Computed values

NaMn<sub>3</sub>Br<sub>8</sub> (C2/m) by r2SCAN+U+rVV10, at 300 K with vibrations => volume at 300 K with vibrations by r2SCAN+U 27.71 Å³ per atom
CaTi<sub>2</sub>O<sub>4</sub> (Cmcm) by r2SCAN+U, at 300 K with vibrations => volume at 300 K with vibrations by r2SCAN+U 11.19 Å³ per atom; vs measured: volume 10.87 Å³/atom (diffraction)
CdNiF<sub>6</sub> (R-3) by r2SCAN+U, at 300 K with vibrations => volume at 300 K with vibrations by r2SCAN+U 12.50 Å³ per atom